DFT results

We ran PBEsol on TaNbN₂ (Imm2, no. 44) (-2% biaxial strain parallel to (100)) and found that its longest N–neighbour distance in the first coordination sphere is 2.202 Å and its (100) out-of-plane strain is 1.294 %.

We ran r2SCAN on WMo3N4 (C2/m) (+3% uniaxial strain along [010]) and found that its D(E) averaged from about 0.2 eV below to about 0.2 eV above EF is 0.423 states/eV per atom, its energy difference ΔE with respect to the unstrained lattice is 13.58 meV/atom and its uniaxial tensile stress (negative in compression) is 14.30 GPa.

When Cu₂InAlO₄ (P3̄m1, no. 164) (+2.4% uniaxial deformation along [11̄00]) is calculated with MACE-MPA-0+D3(BJ) (machine-learned potential), the energy difference ΔE with respect to the unstrained lattice is 2.778 meV/atom and the uniaxial tensile stress (negative in compression) is 3.092 GPa.

When WMoTe₄ (P2₁/m, no. 11) (-3.6% uniaxial deformation along [010]) is calculated with r2SCAN+D3(BJ), the longest Mo–neighbour distance in the first coordination sphere is 2.877 Å and the average Poisson strain is 1.468 %.

When an atomically thin sheet of PtSe₂ is calculated with PBE, the electron affinity is 4.37 eV.

We ran LDA on RuNi₂Ge₆ (P3̄m1, no. 164) and found that its elastic tensor component C44 is 30.65 GPa, its ν_VRH is 0.399, its vL (polycrystal) is 4.732 km/s, its aggregate shear-wave velocity VS is 1.939 km/s and its ΘD (elastic) is 262.1 K.

When fluorite-type SiO₂ is calculated with PBEsol, the ΔE relative to Imma is 1115 meV/atom.

As measured, unstrained ZnSe0.5Te0.5 (alloy, F-43m) has a band gap of 2.12 eV. When Zn₂SeTe (P3m1, no. 156) (-0.75% biaxial strain parallel to (112̄0)) is calculated with HSE06@PBE, the theoretical band gap Eg is 1.21 eV.

When TiSi4C5 (R3m) is calculated with PET-MAD-S 1.6+D3(BJ) (machine-learned potential) (remark: without LO-TO splitting), the maximum zone-center phonon frequency (no LO-TO splitting) is 903 cm⁻¹.

We ran LDA on SiGe₅N₈ (Pm, no. 6) (+1.5% biaxial strain parallel to (001)) and found that its conduction-band effective mass is 0.30 mₑ.

We ran PBE on Hf₃TiO₈ (P4/mmm, no. 123) (pressure: 20 GPa) and found that its theoretical minimum vertical band gap is 1.571 eV.

We ran HSE06 on Pb2SbBr (P3m1) and found that its theoretical minimum vertical band gap is 0.828 eV.

We ran PBEsol on Ca₂AuAs (Fm3̄m, no. 225) (+3% biaxial strain parallel to (110)) and found that its mean atomic volume is 23.7 Å³ per atom.

When Al₇PAs₆ (R3, no. 146) is calculated with PBEsol, the theoretical band gap Eg is 1.35 eV.

We ran PBE on HfZr₃N₄ (Cmmm, no. 65) ((010) plane strained biaxially by +1.6%, remaining dimensions unchanged) and found that its theoretical band gap Eg is 0.00 eV.

Experiment gives unstrained Nb2O5 (C2/c) a volume of 11.91 Å³/atom (diffraction). We ran r2SCAN on Nb₂O₅ (Pbam, no. 55) (-1.5% biaxial strain parallel to (001)) and found that its mean atomic volume is 16.6 Å³ per atom.

We ran PET-OMAD-S (machine-learned potential) on corundum-type In2O3 (R-3c) and found that its lowest ω_opt(Γ) (< 0 if imaginary) is 121.0 cm⁻¹.

We ran PBEsol on Ga₃InN₄ (Cm, no. 8) and found that its conduction-band effective mass is 0.12 mₑ.

When NbW₂MoS₈ (P3m1, no. 156) (+1.6% biaxial strain parallel to (0001)) is calculated with PBE+D3(BJ), the (0001) out-of-plane strain is -0.459 %.

When SbNbO₄ (P1̄, no. 2) is calculated with MACE-MPA-0 (machine-learned potential), the enthalpy of formation is -2.21 eV atom⁻¹.

We ran rev-vdW-DF2 on SnMgO₂ (Imma, no. 74) and found that its D_calc is 4.289 g/cc, its average distance from each atom to its closest neighbor is 2.058 Å, its lattice parameter a is 5.520 Å, its cell parameter along the b axis is 5.575 Å, its c lattice constant is 8.807 Å and its avg. NN distance at the Mg site (4 neighbors) is 2.002 Å.

We ran PET-OMat-S (machine-learned potential) on Y₂Lu₅GaN₈ (P4/mmm, no. 123) and found that its lowest ω_opt(Γ) (< 0 if imaginary) is -197.9 cm⁻¹.

Measurements on unstrained SrCl2 (Fm-3m) find a band gap of 7.5 eV (Cl K and L2). We ran HSE06@PBE on SrCl₂ (P4₂/mnm, no. 136) (lattice fixed to that of CaCl₂) and found that its theoretical minimum vertical band gap is 7.066 eV.

When Ga₃NAs₂ (Imm2, no. 44) is calculated with r2SCAN+D3(BJ), the D(E) averaged from about 0.2 eV below to about 0.2 eV above EF is 0.013 states/eV per atom.

We ran PBEsol on an atomically thin sheet of PbCl₂ (remark: without LO-TO splitting) and found that its maximum zone-center phonon frequency (no LO-TO splitting) is 186 cm⁻¹.

In the lab, unstrained PbS (Fm-3m) shows a C44 of 23 GPa (300 K). In the lab, unstrained PbS (galena, Fm-3m) shows a shear modulus of 32.6 GPa (293 K), a Young's modulus of 71.5 GPa and a C12 of 29.8 GPa (single crystal, 298 K). In the lab, unstrained PbS (rock salt, Fm-3m) shows a C11 of 127 GPa (300 K). We ran PBE on PbS (Fm3̄m, no. 225) (lattice fixed to that of PbSe) and found that its polycrystalline shear modulus in the Voigt-Reuss-Hill approximation is 24.10 GPa, its E_VRH is 58.03 GPa, its elastic tensor component C11 is 73.42 GPa, its elastic tensor component C12 is 12.25 GPa and its elastic tensor component C44 is 20.54 GPa.

When YSc₂In₃N₆ (C2/m, no. 12) (+0.5% biaxial strain parallel to (010)) is calculated with HSE03, the theoretical band gap Eg is 2.73 eV.

We ran PET-OMat-S (machine-learned potential) on Co₂Ni₃CuAl₆ (Cm, no. 8) (-4.5% axial strain along [001] at fixed cross-section) and found that its energy difference ΔE with respect to the unstrained lattice is 24.95 meV/atom and its uniaxial tensile stress (negative in compression) is -15.70 GPa.

When unstrained Ta2O5 (Amm2) is measured, the band gap is 4.0 eV (powder, diffuse reflectance). We ran PBE0@PBE on Ta₂O₅ (Pmmn, no. 59) (-1.5% axial strain along [001] at fixed cross-section) and found that its theoretical band gap Eg is 4.65 eV.

We ran PBE on NbRh (Pmma, no. 51) ([010]–[100] shear strain: +4.5%) and found that its D(E) averaged from about 0.2 eV below to about 0.2 eV above EF is 1.020 states/eV per atom and its mean carrier speed at the Fermi energy is 3.932 10⁵ m/s.

We ran PBE on La2LuAl3O9 (Cmmm) (at 1.5 GPa) and found that its hole effective mass (harmonic mean over directions) is 0.868 mₑ.

When MnNiV₂O₆ (P1̄, no. 2) is calculated with PBE+U, the lattice parameter a is 5.150 Å, the cell parameter along the b axis is 5.245 Å and the c lattice constant is 7.555 Å.